Calculated properties

Sr₂FeO₄ in Cmce, orthorhombic
functional: r2SCAN+U
remark: the magnetic order is undecided
maximum atomic magnetic moment μ_max: 3.39 μ_B
saturation magnetic polarisation J_s: 0.50 T
ferromagnetic stabilization energy relative to the lowest competing magnetic order: 0.8 meV per magnetic atom
lab value: Sr2FeO4 (I4/mmm): ordered moment 3.5 μB (for Fe, the largest in a cycloid that falls to 1.9 μB, at 1.8 K, by neutron diffraction, on a powder)

MgV₂F₆ in P3̄1m, trigonal
functional: r2SCAN+U
maximum atomic magnetic moment μ_max: 2.25 μ_B
saturation magnetic polarisation J_s: 0.00 T
ferromagnetic stabilization energy relative to the lowest competing magnetic order: -100.5 meV per magnetic atom

Ca₅Mn₃O₈ in F222, orthorhombic
functional: r2SCAN+U
remark: the magnetic order is undecided
maximum atomic magnetic moment μ_max: 4.30 μ_B
saturation magnetic polarisation J_s: 0.29 T
ferromagnetic stabilization energy relative to the lowest competing magnetic order: -11 meV per magnetic atom

Lu6FeSb2 in P-62m
functional: r2SCAN meta-GGA
maximum atomic magnetic moment μ_max: 2.41 μ_B
saturation magnetic polarisation J_s: 0.05 T
unsigned degree of spin polarisation at E_F: 58 %
ferromagnetic stabilization energy relative to the lowest competing magnetic order: 27 meV per magnetic atom

TiTcO4 in Cmmm
functional: r2SCAN+U
maximum atomic magnetic moment μ_max: 1.60 μ_B
saturation magnetic polarisation J_s: 0.00 T
ferromagnetic stabilization energy relative to the lowest competing magnetic order: -131 meV per magnetic atom

CaMn₂N₂ in Immm, orthorhombic
functional: r2SCAN meta-GGA
maximum atomic magnetic moment μ_max: 3.15 μ_B
saturation magnetic polarisation J_s: 0.00 T
ferromagnetic stabilization energy relative to the lowest competing magnetic order: -461.4 meV per magnetic atom

NaNiMoF₆ in P4₂nm, tetragonal
functional: r2SCAN+U
remark: the magnetic order is undecided
maximum atomic magnetic moment μ_max: 1.76 μ_B
saturation magnetic polarisation J_s: 0.10 T
ferromagnetic stabilization energy relative to the lowest competing magnetic order: -6 meV per magnetic atom

BaEr2NiO5 in Immm
functional: r2SCAN+U
remark: 4f moments left out
maximum atomic magnetic moment μ_max: 1.60 μ_B
saturation magnetic polarisation J_s: 0.00 T
ferromagnetic stabilization energy relative to the lowest competing magnetic order: -60 meV per magnetic atom
lab value: ordered moment 7.9 μB (for Er, 4 K, neutron powder diffraction)

Fe2NiRh4Sn in I4/mmm
functional: r2SCAN meta-GGA
maximum atomic magnetic moment μ_max: 3.41 μ_B
saturation magnetic polarisation J_s: 1.04 T
unsigned degree of spin polarisation at E_F: 70 %
ferromagnetic stabilization energy relative to the lowest competing magnetic order: 27 meV per magnetic atom

ordered Rb₀.₅Na₀.₅FeO₂ in C2, monoclinic
functional: DFT (PBE)
maximum atomic magnetic moment μ_max: 3.19 μ_B
saturation magnetic polarisation J_s: 0.00 T
ferromagnetic stabilization energy relative to the lowest competing magnetic order: -626.5 meV per magnetic atom

FeOCl·2H₂O in P2/c, monoclinic
functional: r2SCAN+rVV10
maximum atomic magnetic moment μ_max: 3.67 μ_B
saturation magnetic polarisation J_s: 0.00 T
ferromagnetic stabilization energy relative to the lowest competing magnetic order: -228.9 meV per magnetic atom

Mn₆Co₇ in R3̄m, rhombohedral
functional: DFT (PBE)
maximum atomic magnetic moment μ_max: 3.39 μ_B
saturation magnetic polarisation J_s: 0.00 T
unsigned degree of spin polarisation at E_F: 0.0 %
ferromagnetic stabilization energy relative to the lowest competing magnetic order: -48 meV per magnetic atom

EuMg(SO4)2 in P-3
functional: r2SCAN meta-GGA
remark: the magnetic order is undecided
maximum atomic magnetic moment μ_max: 6.87 μ_B
saturation magnetic polarisation J_s: 0.54 T
ferromagnetic stabilization energy relative to the lowest competing magnetic order: 0.0 meV per magnetic atom

Bi₂Ni₆O₁₁ in P1̄, triclinic
functional: r2SCAN+U
maximum atomic magnetic moment μ_max: 1.66 μ_B
saturation magnetic polarisation J_s: 0.00 T
ferromagnetic stabilization energy relative to the lowest competing magnetic order: -52 meV per magnetic atom

La₂I₃ in R3̄m, rhombohedral
functional: DFT (PBE)
maximum atomic magnetic moment μ_max: 0.16 μ_B
saturation magnetic polarisation J_s: 0.05 T
unsigned degree of spin polarisation at E_F: 7 %
ferromagnetic stabilization energy relative to the lowest competing magnetic order: 11 meV per magnetic atom

Cd₂Cr₃RhTe₈ in C2/c, monoclinic
functional: r2SCAN meta-GGA
maximum atomic magnetic moment μ_max: 3.17 μ_B
saturation magnetic polarisation J_s: 0.27 T
ferromagnetic stabilization energy relative to the lowest competing magnetic order: 12 meV per magnetic atom

CsCrVCl₆ in P3m1, trigonal
functional: r2SCAN+rVV10
maximum atomic magnetic moment μ_max: 2.56 μ_B
saturation magnetic polarisation J_s: 0.00 T
ferromagnetic stabilization energy relative to the lowest competing magnetic order: -119.6 meV per magnetic atom

K₂TiF₅ in Pmmm, orthorhombic
functional: r2SCAN+U
maximum atomic magnetic moment μ_max: 0.71 μ_B
saturation magnetic polarisation J_s: 0.00 T
ferromagnetic stabilization energy relative to the lowest competing magnetic order: -12 meV per magnetic atom

Mn₂CoAsN in I4/mcm, tetragonal
functional: r2SCAN meta-GGA
maximum atomic magnetic moment μ_max: 3.29 μ_B
saturation magnetic polarisation J_s: 0.00 T
unsigned degree of spin polarisation at E_F: 0.0 %

Fe3Te in Immm
functional: r2SCAN+rVV10
remark: the magnetic order is undecided
maximum atomic magnetic moment μ_max: 2.98 μ_B
saturation magnetic polarisation J_s: 1.39 T
unsigned degree of spin polarisation at E_F: 14 %
ferromagnetic stabilization energy relative to the lowest competing magnetic order: 1 meV per magnetic atom

NbCrSi in P6̄2m, hexagonal
functional: r2SCAN meta-GGA
maximum atomic magnetic moment μ_max: 2.36 μ_B
saturation magnetic polarisation J_s: 0.58 T
unsigned degree of spin polarisation at E_F: 29 %
ferromagnetic stabilization energy relative to the lowest competing magnetic order: 58 meV per magnetic atom

HfVRhAl in F-43m
functional: DFT (PBE)
maximum atomic magnetic moment μ_max: 2.28 μ_B
saturation magnetic polarisation J_s: 0.54 T
ferromagnetic stabilization energy relative to the lowest competing magnetic order: 69 meV per magnetic atom

Ra₃Fe₄CrO₁₂ in C2, monoclinic
functional: r2SCAN+U
maximum atomic magnetic moment μ_max: 3.66 μ_B
saturation magnetic polarisation J_s: 0.00 T
ferromagnetic stabilization energy relative to the lowest competing magnetic order: -322 meV per magnetic atom

Cu₂MgCo₃O₈ in R3̄m, rhombohedral
functional: r2SCAN meta-GGA
remark: the magnetic order is undecided
maximum atomic magnetic moment μ_max: 0.54 μ_B
saturation magnetic polarisation J_s: 0.26 T
unsigned degree of spin polarisation at E_F: 100 %
ferromagnetic stabilization energy relative to the lowest competing magnetic order: 3 meV per magnetic atom

ordered Ba₀.₅Ca₀.₅Fe₂O₄ in P3̄1m, trigonal
functional: r2SCAN meta-GGA
maximum atomic magnetic moment μ_max: 3.47 μ_B
saturation magnetic polarisation J_s: 0.00 T
ferromagnetic stabilization energy relative to the lowest competing magnetic order: -451 meV per magnetic atom

perovskite-type EuRh₃B
functional: DFT (PBE)
maximum atomic magnetic moment μ_max: 6.41 μ_B
saturation magnetic polarisation J_s: 0.91 T
unsigned degree of spin polarisation at E_F: 56 %
ferromagnetic stabilization energy relative to the lowest competing magnetic order: 27 meV per magnetic atom

ferric chloride in Fddd, orthorhombic
functional: r2SCAN+U+rVV10
remark: the magnetic order is undecided
maximum atomic magnetic moment μ_max: 4.06 μ_B
saturation magnetic polarisation J_s: 0.63 T
ferromagnetic stabilization energy relative to the lowest competing magnetic order: 0.0 meV per magnetic atom
lab value: FeCl3 (R-3): ordered moment 4.3 μB (for Fe, 4.2 K, neutron diffraction)

Pb₂MnSiO₆ in R3, rhombohedral
functional: r2SCAN+U
maximum atomic magnetic moment μ_max: 2.59 μ_B
saturation magnetic polarisation J_s: 0.00 T
ferromagnetic stabilization energy relative to the lowest competing magnetic order: -1 meV per magnetic atom

Cs₂NaFeF₆ in P3̄m1, trigonal
functional: r2SCAN+U
remark: the magnetic order is undecided
maximum atomic magnetic moment μ_max: 4.07 μ_B
saturation magnetic polarisation J_s: 0.30 T
ferromagnetic stabilization energy relative to the lowest competing magnetic order: 0.0 meV per magnetic atom

BaNi3V2O8(OH)2 in R-3m
functional: r2SCAN meta-GGA
maximum atomic magnetic moment μ_max: 1.61 μ_B

TaVNi₂B₆ in Amm2, orthorhombic
functional: r2SCAN meta-GGA
maximum atomic magnetic moment μ_max: 0.15 μ_B
saturation magnetic polarisation J_s: 0.00 T
unsigned degree of spin polarisation at E_F: 0.0 %
ferromagnetic stabilization energy relative to the lowest competing magnetic order: -0.2 meV per magnetic atom

CePtIn in P6̄2m, hexagonal
functional: DFT (PBE)
maximum atomic magnetic moment μ_max: 0.43 μ_B
saturation magnetic polarisation J_s: 0.00 T
unsigned degree of spin polarisation at E_F: 0.0 %
ferromagnetic stabilization energy relative to the lowest competing magnetic order: -2 meV per magnetic atom